First-principles data

- BaSr2CaSe4 (P2/m), -1% uniaxial strain along [100]: DD-RSH-CAM computed minimum direct energy gap 3.570 eV
- InAlP2 (P-4m2), +3% biaxial strain in the (001) plane: evGW0@PBEsol computed minimum direct energy gap 2.334 eV; vs expt.: Al0.5In0.5P (alloy, F-43m): smallest direct gap = 2.69 eV (film, 5 K)
- rhombohedral ordered In$_{0.2}$Al$_{0.8}$Sb$_{0.6}$As$_{0.4}$ (R3m): mTASK computed minimum direct energy gap 1.558 eV
- tetragonal ordered Al$_2$CS$_{0.5}$Se$_{0.5}$ (I$\bar{4}$), [100], [001] shear strain component = +5.4%: PBEsol computed minimum direct energy gap 1.172 eV
- cubic Na$_3$AsSe$_4$ (I$\bar{4}$3m): PBEsol computed minimum direct energy gap 0.373 eV
- rhombohedral ordered Mg$_{0.5}$Zn$_{0.5}$Se (R$\bar{3}$m), -3.6% isotropic strain within the (10$\bar{1}$0) plane: r2SCAN computed minimum direct energy gap 1.150 eV
- rhombohedral NaScBi$_2$O$_6$ (R3), +3% isotropic strain within the (0001) plane: HSE06 computed minimum direct energy gap 1.500 eV
- chalcopyrite cadmium silicon arsenide (I$\bar{4}$2d), +1% isotropic strain within the (100) plane: HSE06 computed minimum direct energy gap 1.362 eV, energy difference ΔE with respect to the unstrained lattice 1.502 meV/atom, average in-plane stress (σ$_{xx}$ + σ$_{yy}$)/2 (tensile > 0) 0.994 GPa; vs expt.: unstrained CdSiAs2 (chalcopyrite, I-42d): band gap = 1.55 eV (298 K, direct)
- trigonal Ba$_3$SrTa$_2$O$_9$ (P$\bar{3}$m1): MN15 computed minimum direct energy gap 6.770 eV
- monoclinic Na$_2$LaScSeS$_3$ (Pm), same cell size and shape as Na$_2$YScSeS$_3$: PBEsol computed minimum direct energy gap 1.542 eV
- trigonal In$_6$P$_3$As$_2$Sb (P3m1): SCAN0 computed minimum direct energy gap 0.605 eV
- YInSc2Al2N6 (Cm): HSE06 computed minimum direct energy gap 2.616 eV
- ScSb3Se2Te4 (R3m): LDA computed minimum direct energy gap 0.210 eV
- tetragonal ordered NaMg$_{0.5}$Zn$_{0.5}$As (P$\bar{4}$m2): HSE12s computed minimum direct energy gap 1.143 eV, reciprocal of the direction-averaged inverse hole effective mass 0.207 m0
- cubic LaRhTe (F$\bar{4}$3m), same cell size and shape as ScRhTe: r2SCAN computed minimum direct energy gap 1.224 eV
- TlCdBiCl6 (P312): DD-r²SCANH computed minimum direct energy gap 5.690 eV